Compound	Symmetry	System	Theory	Result	measured
MoBP	P6₃/mmc	-	r2SCAN	magnetization M 0.00 μ_B/atom	-
SnCdP₈	P1	-	r2SCAN	E_f -0.02 eV per atom	-
BiAgRb₂Cl₆	I4/m	-	HSE06	calculated smallest direct gap 3.96 eV	-
FeO(OH)	Imm2	-	r2SCAN	calculated bandgap energy 1.81 eV	-
ZrMnSe₃	Fddd	-	r2SCAN	ρ_calc 5.29 g/cc; formation energy ΔEcp relative to the most competing phases 50 meV/atom; cohesive energy Ec 4.57 eV per atom	-
(SeCl3)(SO3Cl)	P-3	-	r2SCAN	volume per atom 23.8 Å^3/atom	-
MnSiO₃ clinopyroxene	-	-	r²SCAN+U	E_f -2.71 eV per atom	MnSiO3 (P-1): formation enthalpy = -315.7 kcal/mol (298 K, crystalline)
ScNbCo2Sb2	I-42d	-	PBE	volume per atom 18.1 Å^3/atom	-
Li2NiRhB	Cm	-	r2SCAN	ρ_calc 4.83 g/cc; formation energy ΔEcp relative to the most competing phases 59 meV/atom; cohesive energy Ec 4.16 eV per atom; density of states at the Fermi level 0.37 per eV per atom	-
Au₂BaSiSe₄	I222	-	r²SCAN+rVV10	volume per atom 27.0 Å^3/atom	-
BaNd2ZnS5	I4/mcm	-	r²SCANh	volume per atom 23.6 Å^3/atom	volume = 23.24 Å³/atom (diffraction)
W₂BaLi₂O₈	P321	-	an optimally tuned hybrid (PBE-based, with a spin-orbit correction)	calculated Eg,dir − Eg,fund (OT hybrid functional) 0.11 eV	-
CuRb₂Cl₄	Cmce	-	PBE	maximum magnetic moment on an individual atom 0.52 Bohr magnetons; net magnetization 0.00 T; E(lowest non-FM order) − E(FM) 0.0 meV per magnetic atom	-
CoNpSi₂	Cmcm	-	r2SCAN	E_f -0.65 eV per atom	-
6H-perovskite Ru₂NiBa₃O₉	-	-	r2SCAN	largest altermagnetic splitting between spin-up and spin-down bands 0.05 eV; stabilization energy of the best altermagnetic state over the best non-altermagnetic state 7.5 meV per magnetic atom	-
Na₄Al₂Si₄O₁₄	Fmm2	-	r2SCAN	volume per atom 13.9 Å^3/atom	-
CaPdBi	Pnma	-	r²SCAN+rVV10	ρ_calc 8.28 g/cc; formation energy ΔEcp relative to the most competing phases -57 meV/atom; cohesive energy Ec 3.89 eV per atom; density of states at the Fermi level 0.47 per eV per atom	-
Rb2ZnFeO4	I-4	-	PBE	magnetization M 0.00 μ_B/atom	-
Ti2CO	C2/m	-	r2SCAN	E_f -1.94 eV per atom	-
Zn₄AgRh₂Ru	I4/mmm	-	r2SCAN	volume per atom 13.7 Å^3/atom	-
Na5Hg3	P63/mcm	-	PBE	volume per atom 29.1 Å^3/atom	-
scheelite-type WBaO₄	-	-	G0W0 with spin-orbit coupling	calculated bandgap energy 7.22 eV	-
HgSr₂O₃	Amm2	-	r2SCAN	magnetization M 0.00 μ_B/atom	-
EuPdSn2	Cmcm	-	r2SCAN	maximum magnetic moment on an individual atom 6.83 Bohr magnetons; net magnetization 0.85 T; spin polarization ratio at the Fermi energy (absolute value) 30 %; E(lowest non-FM order) − E(FM) 0.0 meV per magnetic atom	-
Hf₂Na₂As₂O	I4/mmm	-	r2SCAN	volume per atom 20.2 Å^3/atom	-
Be₃Ni₂Nb	P6/mmm	temperature: 1600	PET-MAD, by classical dynamics at 300 K	linear thermal expansion coefficient at 300 K from molecular dynamics with a universal interatomic potential 10.6 ppm/°C	-
Fe₂NaCsO₄	P2₁	transition: Néel	r²SCAN fit to orders, Monte Carlo	T_N from exchange constants fitted to spin-configuration energies 1144 K	-
Mg₅B₆O₁₄	P-1	-	PBE0	E_f -2.66 eV per atom	-
Al₈Cu₉La₂	R-3m	-	r2SCAN	volume per atom 15.5 Å^3/atom	-
β-BaZn2As2	I4/mmm	-	PBE	E_f -0.66 eV per atom	-
GaMg₃Li₃Ge₂	P-62m	-	PBE	E_f -0.25 eV per atom	-
Ga₂Gd	I4₁/amd	-	r2SCAN	bulk modulus B0 82 GPa	-